Computed values

When ZnCo2O5 [C2/m] is calculated with GGA-PBEsol, the calculated band gap is 0.09 eV.
When KCaP3O9 [P-6c2] is calculated with r²SCAN, the calculated band gap is 5.86 eV.
When antiperovskite Ca3SbN is calculated with HSE, the calculated band gap is 1.10 eV.
We ran BEEF-vdW on LaMgNi4 [F-43m] and found that its calculated band gap is 0.00 eV. In the lab, LaMgNi4 (F-43m) shows a band gap of 0 eV (a metal, no gap).
We ran HSE on marcasite FeS2 [Pnnm] and found that its calculated band gap is 2.24 eV.
When LiCaLaH6 [P3] is calculated with HSE, the calculated band gap is 3.63 eV.
When TiZn2Sn [P4/mmm] is calculated with r²SCAN, the calculated band gap is 0.00 eV.
When Li5PS [P63/mmc] is calculated with HSE, the calculated band gap is 2.46 eV.
We ran HSE on MgZnTe2 [Pmn21] and found that its calculated band gap is 2.70 eV.
We ran r²SCAN on YCo2B2 [I4/mmm] and found that its calculated band gap is 0.00 eV.
We ran HSE on Na2Sn(BO3)2 [R-3] and found that its calculated band gap is 5.29 eV.
We ran HSE on Cu3V2O8 [P-1] and found that its calculated band gap is 3.43 eV. In experiments on Cu3V2O8 (P-1), the band gap is 2.18 eV (powder, diffuse reflectance).
We ran HSE on rock-salt KI and found that its calculated band gap is 5.03 eV. In experiments on it, the band gap is 6.0 eV (rocksalt).
When C4S2F12 [P21/c] is calculated with GW (G0W0@r2SCAN), the calculated band gap is 8.12 eV.
When ordered MgTe0.75Se0.25 [Pm-3m] is calculated with HSE, the calculated band gap is 1.07 eV.
When Tl2SnSe5 [I4/mcm] is calculated with r2SCAN+rVV10, the calculated band gap is 0.49 eV.
We ran evGW0 on ordered Ga0.5Al0.5N [P3m1] and found that its calculated band gap is 4.88 eV.
We ran HSE on BaGa2SiS6 [P1] (without spin polarization) and found that its calculated band gap is 3.86 eV. Measurements on BaGa2SiS6 (trigonal, R3) find a band gap of 3.75 eV.
When Ba2Nb2TeO10 [Pbca] is calculated with G0W0 with spin-orbit coupling, the calculated band gap is 5.60 eV.
We ran HSE on K2Ag2HfTe4 [C222] and found that its calculated band gap is 1.99 eV.
When NaBeAsO4 [I-4] is calculated with r2SCANh, the calculated band gap is 6.29 eV.
We ran HSE on LiBeN [P21/c] and found that its calculated band gap is 3.90 eV.
We ran HSE on Ca3In(BO3)3 [R-3] and found that its calculated band gap is 5.33 eV.
We ran r²SCAN on W3Mn20C6 [R-3m] and found that its calculated band gap is 0.00 eV.